First-principles data

HSE12s gives Cl4MoOTl in C2 a computed band gap of 1.87 eV.

MS2 predicts that a neutral Si-site vacancy (VSi) in OSiY in R-3m (supercell of 24 atoms) (remark: doubtful) has a net spin moment of the cell of 0.201 μB and a largest spin moment on one atom of 0.011 μB.

r²SCAN predicts that Ca3Pt4Si2 in C2/m has a density of states within about 0.2 eV of the Fermi level of 0.491 states/eV per atom.

r2SCAN+rVV10 gives Y4Au3Zn in P4/mmm a density of states within about 0.4 eV of the Fermi level of 0.588 states/eV per atom.

r²SCAN predicts that the (10-10) surface of Pb2CdSe3 in P-3m1 (3.6 Å film) has an electron affinity of 3.77 eV.

SevenNet-l3i5 (machine-learned potential) gives the barium magnesium germanide Ba2Mg6Ge3 in P-62m a volume of 27.0 Å³/atom.

AM05 gives Sc8P3S4O in R-3m a density of states within about 0.4 eV of the Fermi level of 0.401 states/eV per atom.

DSH predicts that AlAs3Ga5P3 in P3m1 has a computed widest gap near the Fermi level of 1.880 eV and a computed gap between filled and empty levels of 1.880 eV.

HSE06 predicts that a (010) slab of Al2CuGaIr2Ti3 in Amm2 (18.6 Å thick film) has a work function of 4.48 eV.

PBEsol gives a (100) slab of dimanganese boride (Mn2B) in I4/mcm (7.5 Å thick film) (remark: doubtful) a density of states within about 0.2 eV of the Fermi level of 0.811 states/eV per atom, a spin polarisation near the Fermi level of -5.53 % and a largest spin moment on one atom of 2.640 μB.

PET-OMAD-S (machine-learned potential) predicts that a (001) slab of Sr-Mg-Rh compound SrMg2Rh in Cmcm (16.0 Å thick film) has a surface energy of 0.77 J/m2.

TPSSh gives Ni on the Ti site (NiTi) in titanium trisulfide (TiS3) in P2_1/m (1 out of 8) a computed widest gap near the Fermi level of 0.677 eV and a computed gap between filled and empty levels of 0.677 eV. In experiments on undoped TiS3 (P21/m), the band gap is 0.9 eV (77 K, photocurrent spectroscopy).

r2SCAN-L predicts that the Pt-Pd compound Pt3Pd13 in Amm2 has a density of states within about 0.4 eV of the Fermi level of 1.681 states/eV per atom.

MACE-MPA-0 (machine-learned potential) predicts that O on the N site (ON) in N2PZr4 in Cmcm (1 out of 8) has a substitution energy of -1.68 eV.

optB88-vdW predicts that P on the N site (PN) (site 2 of 2) in CN4Ta5 in P-6m2 (1 out of 16) (remark: doubtful: it includes the strain energy of another functional's geometry) has a substitution energy of 3.15 eV.

MACE-MPA-0+D3(BJ) (machine-learned potential) predicts that a neutral N-on-P antisite defect (NP) in Al5NP4 in I-4 (vs. pure elements, 30 atoms/cell) has a formation energy of -0.72 eV.

HISS gives Ti5Sn3 in P63/mcm a density of states within about 0.4 eV of the Fermi level of 0.443 states/eV per atom.

optPBE-vdW gives P on the As site (PAs) (next to 3 Hf and 3 Mn) in manganese hafnium arsenide MnHfAs2 in P-3m1 (1 out of 16) (remark: doubtful: it includes the strain energy of another functional's geometry) a substitution energy of -0.38 eV.

r²SCAN predicts that a (0001) slab of Mg-Sc-Pd compound Mg2ScPd2 in P-3m1 (11.0 Å thick film) has a surface energy of 0.82 J/m2.

HSE06 gives a (101) film of Pt3Ga (about 9 Å thick, with Ni for the outermost Pt) a net magnetic moment of 0.27 μB/atom.

PBEsol predicts that the Rb-Al compound Rb2Al3 in I4/mmm has a formation energy of 0.07 eV/atom.

r²SCAN gives a (001) film of BaNiGe (about 8 Å thick (on the ordered crystal's own axes), with Sn for the outermost Ge) a work function of 4.30 eV.

HISS predicts that a (001) slab of silver selenide (Ag2Se) in Pnma (13.8 Å thick film) (remark: doubtful: it includes the strain energy of another functional's geometry) has a surface energy of 0.36 J/m2.

HSE06 gives Co on the Al site (CoAl) in AlCTa2 MAX phase in P6_3/mmc (1 out of 8) a density of states within about 0.4 eV of the Fermi level of 0.281 states/eV per atom, a spin polarisation near the Fermi level of -6.57 %, a net spin moment of the cell of 2.673 μB and a largest spin moment on one atom of 2.448 μB.